{"formula": "YRu₂AsSi", "sg": "I4mm", "xc": "r²SCAN", "cell volume per atom [Å³/atom]": 17}
{"formula": "MnGa₄", "sg": "Im-3m", "xc": "PBEsol+SOC", "magnetic moment per atom [μB/atom]": 0.0}
{"formula": "3R-MoSSe", "sg": "R3m", "xc": "DD-RSH-CAM", "theoretical minimum direct band gap [eV]": 2.007}
{"formula": "AgAl", "sg": "Pmmn", "xc": "PET-OMAD-S (machine-learned potential)", "incompressibility [GPa]": 99}
{"formula": "Mg2Cu3Sb", "sg": "P-3m1", "xc": "HSE", "cell volume per atom [Å³/atom]": 17}
{"formula": "TlInCd₂F₄Cl₂", "sg": "I4mm", "xc": "DFT-LDA", "cell volume per atom [Å³/atom]": 20}
{"formula": "double perovskite MgLa₂GeO₆", "case": "under uniaxial strain of +1% in the [11-20] direction", "xc": "r²SCAN", "remark": "doubtful: the cells may differ in a second way, such as a distortion that only some of them made, so their differences needn't come from the stated change", "lowest optical-branch frequency at the BZ center (negative for an imaginary mode) [cm^-1]": 51.54}
{"formula": "Be2Zn2SeS3", "sg": "C2", "xc": "r2SCAN+D3(BJ)", "remark": "doubtful: it includes the strain energy of another functional's geometry", "ΔE_f [eV/atom]": -1.1}
{"formula": "Cu₂AlGaTe₄", "sg": "I-4", "xc": "PET-OMAD-S (machine-learned potential)", "cell volume per atom [Å³/atom]": 27}
{"formula": "NiB", "sg": "I4₁/amd", "xc": "r²SCAN", "ΔE_f [eV/atom]": -0.2, "experiment": "NiB (Cmcm): formation enthalpy -46 kJ/mol (quoted from thermochemical reference data)"}
{"formula": "Ti₂HfZn", "sg": "I4/mmm", "xc": "PET-OMat-S (machine-learned potential)", "isotropic shear modulus μ (Hill approximation) [GPa]": 42.23, "aggregate Young's modulus Y (VRH) [GPa]": 111.2, "C11 [GPa]": 140.8, "C12 [GPa]": 108.4, "C13 [GPa]": 71.80, "C33 [GPa]": 133.1}
{"formula": "BaPdO₃", "sg": "P6₃/mmc", "xc": "GGA-PBEsol", "remark": "without LO-TO splitting", "highest phonon wavenumber at q = 0 (without LO–TO splitting) [cm^-1]": 594}
{"formula": "BaCuSn3", "sg": "I4mm", "case": "+0.5% biaxial strain in the (100) plane", "xc": "MACE-MPA-0 (machine-learned potential)", "lowest optical-branch frequency at the BZ center (negative for an imaginary mode) [cm^-1]": 57.19}
{"formula": "TiRu₂Ge", "sg": "P4/mmm", "xc": "GGA-PBEsol", "cell volume per atom [Å³/atom]": 14}
{"formula": "YAgTeSe", "sg": "Cmm2", "xc": "r²SCAN", "remark": "doubtful", "static dielectric constant ε_0": 18}
{"formula": "ZrTi₇C₂N₂", "sg": "Imm2", "xc": "GGA-PBEsol", "aggregate compressional wave velocity V_P [km s⁻¹]": 8.380, "speed of sound (shear waves, polycrystal) [km s⁻¹]": 4.813, "Debye temperature from elastic constants [K]": 678.5}
{"formula": "Fe₆BSiGe", "sg": "P-6", "xc": "HSE", "cell volume per atom [Å³/atom]": 11}
{"formula": "RbRhTe₂", "sg": "R-3m", "xc": "TM", "electron effective mass [mₑ]": 0.21}
{"formula": "SrAl2S2Se2", "sg": "Cccm", "xc": "HSE", "theoretical bandgap energy [eV]": 4.4}
{"formula": "zinc-blende SiGe", "sg": "F-43m", "xc": "MS0", "theoretical bandgap energy [eV]": 1.1, "experiment": "Si0.5Ge0.5 (alloy, amorphous): optical gap 1.43 eV (film, hydrogenated a-Si,Ge:H, about 50 at.% Ge, magnetron sputtered, Tauc plot)"}
{"formula": "Y₂W₂Se₉", "sg": "P-1", "xc": "GGA-PBEsol", "remark": "doubtful: the gap is so narrow that the bands may be inverted", "direction-averaged hole mass m_h (harmonic mean) [mₑ]": 0.980}
{"formula": "Al₃Sb₂As", "sg": "Cm", "xc": "GGA-PBEsol", "incompressibility [GPa]": 58}
{"formula": "TaAu₅", "sg": "C2/m", "case": "at p = 12 GPa", "xc": "EAM (force field)", "remark": "doubtful: it relaxed to a cell whose proportions differ from the given one's by over 8%", "cell volume per atom [Å³/atom]": 16}
{"formula": "Hf2Ti3Pt", "sg": "R-3m", "xc": "HSE", "cell volume per atom [Å³/atom]": 18}